{"compound": "Rb3YO3", "space_group": "C2/m", "method": "an optimally tuned hybrid (PBE-based, with a spin-orbit correction)", "calculated excess of the least direct gap over the band gap, by the optimally tuned hybrid [eV]": 0.00}
{"compound": "orthorhombic GeNBr", "space_group": "Pca21, No. 29", "system": "(010) slab", "method": "r2SCAN+D4", "ionization energy [eV]": 7.08}
{"compound": "cubic calcium bromide iodide (CaIBr)", "space_group": "F-43m, No. 216", "method": "r2SCAN+rVV10", "volume [Å³ per atom]": 38.0}
{"compound": "hexagonal LiGa", "space_group": "P63/mmc, No. 194", "experiment": "LiGa (Fd-3m): formation enthalpy = -69 kJ/mol, or -0.36 eV per atom (by direct reaction calorimetry)", "method": "r2SCAN meta-GGA", "formation energy [eV per atom]": -0.25}
{"compound": "B2 thallium monobromide", "method": "r2SCAN meta-GGA", "Fröhlich coupling α of the electrons": 2.48, "binding of the electrons' large polaron [meV]": 34.6, "mass of the electrons' large polaron [mₑ]": 0.362, "Fröhlich coupling α of the holes": 3.40, "binding of the holes' large polaron [meV]": 48.1, "mass of the holes' large polaron [mₑ]": 0.878}
{"compound": "Na3NiO4", "space_group": "Pmn21", "method": "r2SCAN meta-GGA", "volume [Å³ per atom]": 12.4}
{"compound": "tetragonal ScMnZn", "space_group": "P4122, No. 91", "method": "r2SCAN meta-GGA", "magnetic moment [μB per atom]": 0.00}
{"compound": "monoclinic B4O5S", "space_group": "Cc, No. 9", "method": "DFT (PBE)", "calculated least direct gap [eV]": 5.01}